aluminum gallium oxide Al₃GaO₆ [Cm], Pb atom occupying an Al lattice site (site 1 of 3), site fraction 1/9
functional: r2SCANh
calculated largest gap near EF: 2.221 eV
calculated ε(lowest unoccupied) − ε(highest occupied): 0.856 eV
cell spin magnetic moment: 1 Bohr magnetons
maximum site-projected spin moment: 0.162 Bohr magnetons
expt.: Al3GaO6 (alloy, R-3c): band gap = 7.88 eV (film, XPS energy-loss onset)

strontium nickel tungsten oxide Sr₂NiWO₆ [I4/m]
functional: mBJ
calculated largest gap near EF: 3.215 eV
calculated ε(lowest unoccupied) − ε(highest occupied): 3.215 eV
expt.: band gap = 3.17 eV (powder, diffuse reflectance)

lead tin sulfide PbSnS₂ [Amm2]
functional: HSE06
calculated largest gap near EF: 1.092 eV
calculated ε(lowest unoccupied) − ε(highest occupied): 1.092 eV
expt.: PbSnS2 (Pnma): optical gap = 1.05 eV

Mg4CdO5 [I4/m], B substituting for Cd, 1 in 4
functional: vdW-DF-cx
calculated largest gap near EF: 1.836 eV
calculated ε(lowest unoccupied) − ε(highest occupied): 0.000 eV